Computed values

* LiYAuAl in F4̄3m: PET-OMat-S (machine-learned potential) lowest optical phonon at the zone centre (negative if imaginary) 135.2 cm⁻¹, mean lattice thermal conductivity at 300 K 3.611 W/(m K), mean lattice thermal conductivity at 300 K with a single isotope of each element 3.627 W/(m K)
* ordered La₃Zn₂Al₀.₅Ga₀.₅ in I4/mmm: PBEsol computed band gap 0.00 eV
* TiVCN in P4mm: MACE-MPA-0 (machine-learned potential) shear modulus (Hill average) 164.0 GPa, Young's modulus (Hill average) 408.3 GPa, elastic constant C11 523.4 GPa, elastic constant C12 226.7 GPa, elastic constant C13 120.7 GPa, elastic constant C33 445.0 GPa
* ScTa2Ga4 in I4/mmm: PBEsol density of states within about 0.2 eV of the Fermi level 0.389 states/eV per atom, shear modulus (Hill average) 80.07 GPa, Young's modulus (Hill average) 201.4 GPa, elastic constant C11 213.5 GPa, elastic constant C12 118.8 GPa, elastic constant C13 78.13 GPa
* V₂RhC in P6₃/mmc: LDA volume 10.9 Å³ per atom
* Ti4Ta4CrMo in P-1: PBEsol formation energy -0.01 eV per atom
* ordered Zr₀.₅Ti₀.₅Te₂Br₂ in C2: rVV10 shear modulus (Hill average) 12.17 GPa, Young's modulus (Hill average) 31.11 GPa, Poisson's ratio (Hill average) 0.278
* HfZrSi4C6 in Cm: HSE06 formation energy -0.11 eV per atom
* Ca₂AlSi₃ in Imm2: PBEsol+SOC density of states within about 0.2 eV of the Fermi level 0.313 states/eV per atom
* AuCu₂Zn in P4/mmm: rMS-RPBEl density of states within about 0.2 eV of the Fermi level 0.302 states/eV per atom, mean Fermi velocity 9.126 10⁵ m/s
* AgCuO₂ in C2/m: HSEsol+SOC (remark: doubtful) computed smallest direct gap 0.932 eV
* NaInSe₂ in P3̄m1: r²SCAN volume 24.2 Å³ per atom; vs experiment: NaInSe2 (R-3m): volume 23.79 Å³/atom (diffraction)
* ZrCuSn in P63mc, +1.5% biaxial strain in the (0001) plane: PBEsol lowest optical phonon at the zone centre (negative if imaginary) 91.09 cm⁻¹
* Mn3HgTe4 in P1, -3% uniaxial strain along [010]: r²SCAN lattice constant a 4.545 Å, lattice constant b 7.175 Å, lattice constant c 7.862 Å, density 5.673 g/cm³, mean distance to the nearest neighbour 2.729 Å, shortest distance from Hg to its first shell of neighbours 2.824 Å
* TaNiGa in F4̄3m, -1% equibiaxial strain in (001): optB88-vdW (remark: without LO-TO splitting) highest zone-center phonon 271 cm⁻¹
* beta-moly disilicide, -2.4% equibiaxial strain in (101̄0): r²SCAN (remark: without LO-TO splitting) highest zone-center phonon 457 cm⁻¹; vs experiment: unstrained MoSi2 (I4/mmm): highest zone-centre phonon 440 cm⁻¹ (Raman scattering)
* Zr₂VC₃ in P4/mmm: PBEsol elastic constant C33 542.3 GPa, elastic constant C44 158.3 GPa, Poisson's ratio (Hill average) 0.216, longitudinal speed of sound in a polycrystal 8.605 km/s, transverse speed of sound in a polycrystal 5.178 km/s, elastic Debye temperature 755.6 K
* manganese(II) niobate in C2/m: r2SCAN+rVV10 volume 12.5 Å³ per atom; vs experiment: MnNb2O6 (Pbcn): volume 11.73 Å³/atom (diffraction)
* SrAlInSnO₆ in R3, +2% equibiaxial strain in (112̄0): HSE06+BSE refractive index at 589 nm with excitons 1.954
* Ca₂SbAu in I4/mmm: AM05 computed band gap 0.16 eV
* TiTaNbC₃ in P3̄m1: PBEsol volume 10.6 Å³ per atom
* RbTaSI₄ in C2, fixed RbTaSBr₄ cell: HSE06+D3 (remark: doubtful: it relaxed to a cell whose proportions differ from the given one's by over 8%) lowest optical phonon at the zone centre (negative if imaginary) 38.84 cm⁻¹
* ordered CsVBr₂.₅Cl₀.₅ in Amm2: PBEsol (remark: not the ground state) magnetic moment 0.60 μB per atom
* MgRhCuZn in Pmmm: HISS volume 13.8 Å³ per atom
* wurtzite CdSe in P63mc: r²SCAN volume 28.9 Å³ per atom; vs experiment: volume 28.05 Å³/atom (diffraction)
* TiMo₇ in P4/mmm, -3% equibiaxial strain in (001): r²SCAN density of states within about 0.2 eV of the Fermi level 0.490 states/eV per atom, energy relative to the unstrained cell 46.98 meV/atom, mean in-plane stress, positive in tension -16.80 GPa
* ZnGa₂GeO₆ in P3̄m1: PET-MAD-S 1.6+D3(BJ) (machine-learned potential) elastic constant C44 29.06 GPa, Poisson's ratio (Hill average) 0.267
* Cu₂ZnGeSe₃Te in Cm, fixed Cu₂CdGeSe₃Te cell: r²SCAN mean distance to the nearest neighbour 2.474 Å, mean distance from the Zn site to its 4 nearest neighbours 2.588 Å
* sodium hexafluorostannate(IV) in P3̄1m: r²SCAN (remark: without LO-TO splitting) highest zone-center phonon 572 cm⁻¹
* SrGeSSe in P4/mmm: PET-MAD-S 1.6 (machine-learned potential) formation energy -1.21 eV per atom
* Zr₂Co₂Au in Immm: r²SCAN (remark: doubtful: the cells may be in different spin or electronic states, so their differences needn't come from the stated change; without LO-TO splitting) highest zone-center phonon 313 cm⁻¹
* Sc3Ni in Immm: r2SCAN+rVV10 density of states within about 0.4 eV of the Fermi level 0.959 states/eV per atom